* Ga₃Pd₂Sm (P6/mmm, No. 191): r2SCAN formation energy -0.80 eV per atom
* ordered Sc₀.₅Ga₀.₅N (Pna2₁, No. 33): HSE06 formation energy -1.13 eV per atom
* Ge₂Te₃ (P-31m, No. 162): rev-vdW-DF2 formation energy -0.03 eV per atom
* Li₄GeO₄ (Cmcm, No. 63): r2SCAN formation energy -2.15 eV per atom
* Pt₃Zr₅ (P6₃/mcm, No. 193): r2SCAN formation energy -0.91 eV per atom
* PbCoSi (F-43m, No. 216): r2SCAN formation energy 0.36 eV per atom
* Ca2Ir2Si2B (C2/m): r2SCAN formation energy -0.87 eV per atom
* chalcopyrite MgSiAs₂: r²SCANh formation energy -0.44 eV per atom
* BeCdTe₂ (P-4m2, No. 115): r²SCAN+rVV10 formation energy -0.43 eV per atom
* NaPt5Be4 (P4/mmm): r2SCAN formation energy -0.69 eV per atom
* PdMgTe (F-43m, No. 216): r2SCAN formation energy -0.74 eV per atom
* Tl3Cu3Ta2S8 (C2): HSEsol formation energy -0.74 eV per atom
* SnCdCu₂Se₃S (Cm, No. 8): r²SCAN+rVV10 formation energy -0.46 eV per atom
* SnMg₂SiAs₄ (I-4, No. 82): r2SCAN formation energy -0.41 eV per atom
* Mn₂₃Dy₆ (Fm-3m, No. 225): r2SCAN formation energy -0.11 eV per atom
* GaGeO₃ (P-31m, No. 162): r²SCANh formation energy -1.84 eV per atom
* Co₅FeSc₂B₂ (P4/mbm, No. 127): r2SCAN formation energy -0.41 eV per atom
* Mn₂HgCuO₆ (C2/m, No. 12): r²SCANh formation energy -1.38 eV per atom
* TaPd9Sn2 (P4/mmm): r2SCAN formation energy -0.46 eV per atom
* stannite-type SnFeCu₂Se₄: r2SCAN formation energy -0.36 eV per atom [experiment: formation enthalpy = -254 kJ/mol (298.15 K, calorimetry of direct synthesis from the elements)]
* Sc₆CN₂ (C2/m, No. 12): r2SCAN formation energy -1.15 eV per atom
* MnMgCl₄ (R-3m, No. 166): r²SCAN+U+rVV10 formation energy -1.89 eV per atom
* Y₂BaF₈ (C2/m, No. 12): r2SCAN formation energy -4.44 eV per atom
* AgRhZr₄ (P4/mmm, No. 123): r2SCAN formation energy -0.35 eV per atom